Q: What does r2SCAN+rVV10 give for a freestanding sheet of MoSSe (uniaxial strain εyy = +2%, y in-plane and ⊥ shortest lattice vector) (remark: doubtful)?
A: The electron affinity (EA) is 4.52 eV.

Q: What does PBE give for monoclinic Ta3S4 [C2/m]?
A: The atomic volume is 17.5 Å³/atom.

Task: estimate the GFN1-xTB (tight binding) result for rhombohedral CoNi3Si8 [R-3m] ((0001) biaxial strain, ε = +0.5%).
Answer: atomic volume 14.6 Å³/atom

Task: estimate the PET-OMAD-S (machine-learned potential) result for rutile TiO2 (ε_[001] = +2%, uniaxial).
Answer: atomic volume 10.4 Å³/atom
When unstrained TiO2 (P42/mnm) is measured, the volume is 10.41 Å³/atom (diffraction).

Task: estimate the HSE06 result for trigonal Al2CS [P3m1].
Answer: calculated lowest direct bandgap 3.228 eV

Q: What does PBE+D4 give for cubic Cs2LiSbI6 [Fm-3m] (+1.5% equibiaxial strain in (001), other strain components zero) (remark: doubtful)?
A: The directionally averaged hole effective mass (harmonic mean) is 0.944 m0.

Task: estimate the PBE result for cubic AgI [Fm-3m].
Answer: calculated band-gap energy 0.72 eV
As measured, AgI (phase not stated) has a band gap of 2.8 eV (direct).

Task: estimate the PBE result for trigonal ZrSi5C3Ge3 [P3m1] (remark: doubtful).
Answer: density of electronic states g(E) within roughly 0.4 eV on either side of the Fermi level 0.357 states/eV per atom

Q: What does SevenNet-0 (machine-learned potential) give for trigonal Co2NiAl6 [P-3m1]?
A: The C44 is 45.13 GPa.

Q: What does HSE06@PBE give for CaSn2ZnO4 [I4mm]?
A: The calculated band-gap energy is 2.41 eV.

Q: What does rev-vdW-DF2 give for Au2AgIn [Pmm2]?
A: The calculated band-gap energy is 0.00 eV.

Q: What does PBEsol give for monoclinic NaTlSb2Se4 [C2/m] (ε_[001] = +2%, uniaxial)?
A: The atomic volume is 26.7 Å³/atom.